tetragonal TlSe (I4/mcm): calculated and measured properties

Formation energy
- calculated, r2SCAN+D3: -0.377 eV/atom
- calculated, PBE0: -0.352 eV/atom
- calculated, r2SCANh: -0.397 eV/atom
- calculated, r2SCAN: -0.377 eV/atom
- calculated, rVV10: -0.254 eV/atom
- calculated, LDA: -0.234 eV/atom
- calculated, PET-OMATPES (a learned potential that was trained on r2SCAN), at its own relaxed structure and not DFT's: -0.376 eV/atom
- calculated, BEEF-vdW, with its ensemble's spread: -0.285 eV/atom
- calculated, rev-vdW-DF2: -0.275 eV/atom
- calculated, r2SCAN+D4: -0.383 eV/atom
- calculated, PBEsol: -0.247 eV/atom
- calculated, r2SCAN+rVV10, corrected for spin-orbit coupling: -0.329 eV/atom
- calculated, PBE: -0.273 eV/atom
- calculated, MS2: -0.26 eV/atom
- experiment: -61.3 kJ/mol, or -0.318 eV/atom (formation enthalpy, 298 K)
- experiment: -14.57 kcal/mol, or -0.3159 eV/atom (formation enthalpy, 298 K)
- experiment: -14.65 kcal/mol, or -0.3176 eV/atom (formation enthalpy, 298 K)

Bulk modulus
- calculated, r2SCAN: 26.97 GPa
- calculated, r2SCAN+rVV10: 31 GPa
- calculated, PBE: 21.17 GPa
- calculated, LDA: 34.76 GPa
- calculated, PET-OMat-S (machine-learned potential): 20.05 GPa
- experiment: 26.8 GPa (TlSe type (TlSe I), polycrystal, 298 K, high-pressure X-ray diffraction)

Electronic dielectric constant
- calculated, r2SCAN: 10.72
- calculated, r2SCAN and r2SCAN+rVV10: 10.7
- calculated, r2SCAN, on the structure from HSEsol: 10.51
- calculated, r2SCAN+rVV10 shifted to the HSE06 gap: 10.9
- experiment: 12

Electron mass
- calculated, r2SCAN: 0.25 m_e
- calculated, r2SCAN+rVV10: 0.23 m_e
- experiment: 0.3 m_e (conductivity and Hall effect)

Lattice constant c
- calculated, PBE: 7.152 Å
- calculated, r2SCAN: 7.084 Å
- calculated, optB88-vdW: 7.132 Å
- calculated, BLYP: 7.383 Å
- calculated, r2SCAN+rVV10: 7.027 Å
- calculated, LAK: 7.261 Å
- calculated, PBE0: 7.068 Å
- calculated, r2SCAN+D3: 7.037 Å
- calculated, revPBE+D3: 7.024 Å
- calculated, PBE+D3: 7.037 Å
- calculated, LDA: 6.88 Å
- calculated, HSE06: 7.072 Å
- calculated, vdW-DF2: 7.445 Å
- calculated, PBEsol: 6.968 Å
- experiment: 7 Å
- experiment: 7.014 Å (TlSe type (tI16))
- experiment: 7.01 Å (TlSe type)

Lattice constant a
- calculated, PBE0: 8.173 Å
- calculated, PBEsol: 7.947 Å
- calculated, PBE: 8.254 Å
- calculated, revPBE+D3: 7.965 Å
- calculated, HSE06+D3: 7.887 Å
- calculated, HSE06: 8.182 Å
- calculated, r2SCAN0: 8.132 Å
- calculated, r2SCAN: 8.146 Å
- calculated, OFR2: 7.997 Å
- calculated, rev-vdW-DF2: 8.056 Å
- calculated, vdW-DF3-opt2: 8.024 Å
- calculated, LDA: 7.809 Å
- calculated, LAK: 8.402 Å
- calculated, r2SCAN+D3: 8.048 Å
- experiment: 8.04 Å (TlSe type)